Computed values

In the lab, F6 Na1 Rb2 Rh1 (Fm-3m) shows a volume of 15.31 Å³/atom (diffraction). According to MACE-MPA-0 (machine-learned potential), F6 Na1 Rb2 Rh1 in Fm$\bar{3}$m has a volume of 16 Å³/atom.

According to PET-OMAD-S (machine-learned potential), Mo1 N1 V1 in P4/nmm (cell parameters taken from NbMoN) (remark: without LO-TO splitting) has a highest zone-center phonon of 586 cm-1.

According to r²SCAN, Cd1 Pb1 Se4 Sn2 in P2/m ((001)-plane biaxial strain: +1.6%) has a volume of 27 Å³/atom.

According to PBEsol+D3(BJ), Cd4 Pb2 S1 Se5 in P3m1 has an electron effective mass of 0.19 m_e.

According to GGA-PBEsol, Ag3 Al1 Ti4 in I4/mmm has a density of states within about 0.4 eV of the Fermi level of 1.162 states/eV per atom, a shear modulus (Hill average) of 40.84 GPa, a Young's modulus (Hill average) of 110.7 GPa, a highest zone-centre vibration of the computed cell of 312.7 cm⁻¹, an energy of mixing from TiAl and TiAg in the P4/mmm structure of -0.881 meV/atom and a Poisson's ratio (Hill average) of 0.355.

At the PET-OMAD-S (machine-learned potential) level, As1 Ga6 N1 P4 in P3m1 shows a bulk modulus of 83 GPa.

As measured, CoPt (P4/mmm) has a net moment of 1.2 μB/atom. At the optB86b-vdW level, L10 CoPt in P4/mmm shows a magnetic moment of 1.1 μB/atom.

According to HSE12s, Ge2 Sc1 in Cmcm ((001) biaxial strain, ε$_∥$ = +2%, ε$_⊥$ = 0) (remark: without LO-TO splitting) has a highest zone-center phonon of 265 cm-1.

At the GGA-PBEsol level, Ca2SnTe3 in Immm (-1% uniaxial strain along [010]) shows a lowest optical phonon at the zone centre (negative if imaginary) of 52.75 cm⁻¹.

At the HSE06 level, ordered Ga$_{0.2}$Al$_{0.8}$N in Immm (P = 6 GPa) shows a calculated band gap of 4.7 eV.

According to r²SCAN, Cd2 Mg1 O3 in P3m1 (remark: without LO-TO splitting) has a highest zone-center phonon of 596 cm-1.

According to Stillinger-Weber (force field), CdHg3STe3 in Amm2 has a shear modulus (Hill average) of 17.73 GPa, a Young's modulus (Hill average) of 47.21 GPa, a Poisson's ratio (Hill average) of 0.331, a longitudinal speed of sound in a polycrystal of 3.066 km/s, a transverse speed of sound in a polycrystal of 1.540 km/s and an elastic Debye temperature of 163.1 K.